Simulation summary

According to PBEsol, zirconium incorporated on the hafnium sublattice in HfNbAlC (space group P-3m1) (1 in 8) has a unit-cell parameter a of 3.174 Å, a lattice constant c of 14.07 Å, an average of the 3 shortest interatomic distances from the doping site of 2.248 Å and an atomic volume change ΔΩ/Ω0 of 0.228 %.

At the PBE level, TiTa2NbC4 (space group P2/m) shows a unit-cell parameter a of 5.445 Å, a b-axis lattice constant of 3.146 Å, a lattice constant c of 5.452 Å and a cell angle beta (conventional cell) of 109.5 degrees.

At the PBEsol level, Ti2CN (space group R-3m) shows a unit-cell parameter a of 3.004 Å, a lattice constant c of 14.74 Å, a density ρ of 5.266 g cm⁻³, an average nearest-neighbor distance of 2.123 Å and a closest atom–atom distance of 2.122 Å.

At the PBEsol level, Sb substituting for As (next to 3 As, 2 Hf and 3 Mo) in HfMoAs4 (space group Cm) (1 in 24) shows a unit-cell parameter a of 9.369 Å, a b-axis lattice constant of 3.366 Å, a lattice constant c of 7.859 Å, an average of the 8 shortest interatomic distances from the doping site of 2.895 Å and an atomic volume change ΔΩ/Ω0 of 0.971 %.

According to PBE, Na2PdAs2 (space group Cmcm) has a unit-cell parameter a of 6.011 Å, a b-axis lattice constant of 13.53 Å, a lattice constant c of 5.758 Å, a density ρ of 4.286 g cm⁻³, an average nearest-neighbor distance of 2.722 Å and an avg. distance from Pd to its 4 NNs of 2.532 Å.

At the PBE level, Zr2FeCo3 (space group R-3m) shows a unit-cell parameter a of 4.971 Å and a lattice constant c of 11.75 Å.

Measurements on Cs3Sb2Br9 (P-3m1) find a = 7.902, c = 9.712 Å (layered vacancy-ordered perovskite, 300 K, powder XRD). According to PBE, trigonal Cs3Sb2Br9 has a unit-cell parameter a of 8.141 Å, a lattice constant c of 9.947 Å, a density ρ of 3.960 g cm⁻³, an average nearest-neighbor distance of 3.043 Å and an avg. distance from Sb to its 6 NNs of 2.835 Å.

At the LDA level, cobalt incorporated on the iron sublattice in Pt3Fe (space group P4/mmm) (1 in 8) shows a unit-cell parameter a of 3.837 Å, a lattice constant c of 3.805 Å, an average of the 12 shortest interatomic distances from the doping site of 2.704 Å and an atomic volume change ΔΩ/Ω0 of -0.244 %.

According to PBEsol, phosphorus incorporated on the silicon sublattice in ZrPtSi (space group F-43m) (1 in 8) has a unit-cell parameter a of 6.068 Å, an average of the 4 shortest interatomic distances from the doping site of 2.658 Å and an atomic volume change ΔΩ/Ω0 of -0.018 %.

At the PBE+D3(BJ) level, bismuth incorporated on the selenium sublattice (site 2 of 3) in TaWSSe3 (space group P3m1) (1 in 12) shows a unit-cell parameter a of 3.283 Å, a lattice constant c of 12.95 Å, an average of the 3 shortest interatomic distances from the doping site of 3.027 Å and an atomic volume change ΔΩ/Ω0 of 1.213 %.

At the PBEsol level, SiC (space group R3m) (under +2% of biaxial strain in the (111) plane) shows a unit-cell parameter a of 3.144 Å and a lattice constant c of 7.519 Å.

According to PBE, SiO2 (space group I-4) has a unit-cell parameter a of 8.844 Å and a lattice constant c of 5.086 Å.

At the PBEsol level, ordered Mg0.5Zn0.5O (space group P-4m2) shows a unit-cell parameter a of 3.251 Å, a lattice constant c of 4.485 Å, a density ρ of 4.264 g cm⁻³, an average nearest-neighbor distance of 1.971 Å and an avg. distance from Mg to its 4 NNs of 1.967 Å.

Measurements on Cu3Sn (phase not stated) find a density of 8.9 g/cm³ (298 K). At the PBE level, Cu3Sn (space group P63/mmc) shows a unit-cell parameter a of 5.597 Å, a lattice constant c of 4.301 Å, a density ρ of 8.804 g cm⁻³, an average nearest-neighbor distance of 2.645 Å and a closest atom–atom distance of 2.608 Å.

According to PBEsol, tungsten incorporated on the titanium sublattice in Hf2TiCN2 (space group I4mm) (1 in 5) has a unit-cell parameter a of 3.158 Å, a lattice constant c of 13.35 Å, an average of the 6 shortest interatomic distances from the doping site of 2.238 Å and an atomic volume change ΔΩ/Ω0 of 0.151 %.

According to PBEsol, Zr2VN3 (space group P-3m1) (remark: doubtful) has a unit-cell parameter a of 3.134 Å and a lattice constant c of 7.532 Å.

According to PBE+D3(BJ), molybdenum incorporated on the tungsten sublattice in NbWSe4 (space group P-3m1) (1 in 6) has a unit-cell parameter a of 3.349 Å, an average of the 6 shortest interatomic distances from the doping site of 2.546 Å and an atomic volume change ΔΩ/Ω0 of -0.124 %.

At the PBE level, a (10-11) film of Sb (about 11 Å thick) shows a unit-cell parameter a of 4.377 Å, a b-axis lattice constant of 8.066 Å, an average nearest-neighbor distance of 2.968 Å and a vertical distance between the top and bottom atoms of 8.963 Å.

At the PBE level, cadmium incorporated on the copper sublattice (site 1 of 2) in ordered CuIn0.5Ga0.5Se2 (space group I-4) (1 in 8) shows a unit-cell parameter a of 5.829 Å, a lattice constant c of 11.71 Å, an average of the 4 shortest interatomic distances from the doping site of 2.664 Å and an atomic volume change ΔΩ/Ω0 of 3.079 %.

According to PBE, gallium incorporated on the zinc sublattice in ordered Mg0.5Zn0.5Te0.25Se0.75 (space group Fmm2) (25% Ga) has a unit-cell parameter a of 8.598 Å, a b-axis lattice constant of 8.512 Å, a lattice constant c of 12.02 Å, an average of the 4 shortest interatomic distances from the doping site of 2.672 Å and an atomic volume change ΔΩ/Ω0 of 2.536 %.

At the PBE+D3(BJ) level, Cl substituting for Se in Ga2TeSe (space group R3m) (under -0.5% of biaxial strain in the (0001) plane (on the ordered crystal's own axes), 1 in 7) shows a unit-cell parameter a of 3.919 Å, a lattice constant c of 24.36 Å, an average of the 3 shortest interatomic distances from the doping site of 2.615 Å and an atomic volume change ΔΩ/Ω0 of -0.065 %.

At the PBE level, ordered HfGe0.5Si0.5O4 (space group I-4) shows a unit-cell parameter a of 4.830 Å, a lattice constant c of 10.61 Å, a density ρ of 7.861 g cm⁻³, an average nearest-neighbor distance of 1.799 Å and an avg. distance from Hf to its 8 NNs of 2.214 Å.

According to PBE, silicon incorporated on the phosphorus sublattice in ordered In0.5Ga0.5P0.5Sb0.5 (space group P3m1) (under +2% of biaxial strain in the (0001) plane (on the ordered crystal's own axes), 25% Si) has a unit-cell parameter a of 4.359 Å, a lattice constant c of 7.190 Å, an average of the 4 shortest interatomic distances from the doping site of 2.561 Å and an atomic volume change ΔΩ/Ω0 of 1.198 %.

According to PBE, tin incorporated on the arsenic sublattice (site 1 of 2) in ordered AlP0.6As0.4 (space group R3m) (1 in 8) has a unit-cell parameter a of 3.961 Å, a lattice constant c of 48.97 Å, an average of the 4 shortest interatomic distances from the doping site of 2.613 Å and an atomic volume change ΔΩ/Ω0 of 1.340 %.

According to PBE, tungsten incorporated on the niobium sublattice in rhombohedral perovskite KNbO3 (1 in 7) has a unit-cell parameter a of 5.685 Å, a lattice constant c of 6.965 Å, an average of the 3 shortest interatomic distances from the doping site of 1.960 Å and an atomic volume change ΔΩ/Ω0 of -3.045 %.

According to PBEsol, ordered Si0.5Ge0.375Sn0.125 (space group P3m1) has a unit-cell parameter a of 3.991 Å and a lattice constant c of 13.17 Å.

According to PBE, RhCuAl4 (space group I422) has a unit-cell parameter a of 6.030 Å and a lattice constant c of 5.052 Å.

Experimentally, Cu2ZnSnS4 (I-42m) has a = 5.433, c = 10.837 Å (powder X-ray diffraction). According to PBEsol, Cu2ZnSnS4 (space group I-42m) has a unit-cell parameter a of 5.374 Å and a lattice constant c of 10.76 Å.

According to PBE+D3(BJ), a substitutional antimony atom in Se (space group P3121) (1 in 27) has a unit-cell parameter a of 4.049 Å, a lattice constant c of 5.140 Å, an average of the 2 shortest interatomic distances from the doping site of 2.657 Å and an atomic volume change ΔΩ/Ω0 of -0.470 %.

According to r2SCAN, tin incorporated on the vanadium sublattice in Na3VO4 (space group I-42m) (1 in 4) has a unit-cell parameter a of 4.992 Å, a lattice constant c of 9.737 Å, an average of the 4 shortest interatomic distances from the doping site of 1.954 Å and an atomic volume change ΔΩ/Ω0 of 3.042 %.

As measured, Na (β, bcc, Im-3m) has a density of 0.97 g/cm³ (293 K). At the PBE level, Na (space group Pm-3n) shows a unit-cell parameter a of 6.689 Å, a density ρ of 1.020 g cm⁻³, an average nearest-neighbor distance of 3.443 Å and an avg. distance from Na to its 12 NNs of 3.824 Å.

According to r2SCAN, ordered ZnSi0.5Ge0.5As2 (space group I-4) has a unit-cell parameter a of 5.645 Å and a lattice constant c of 11.04 Å.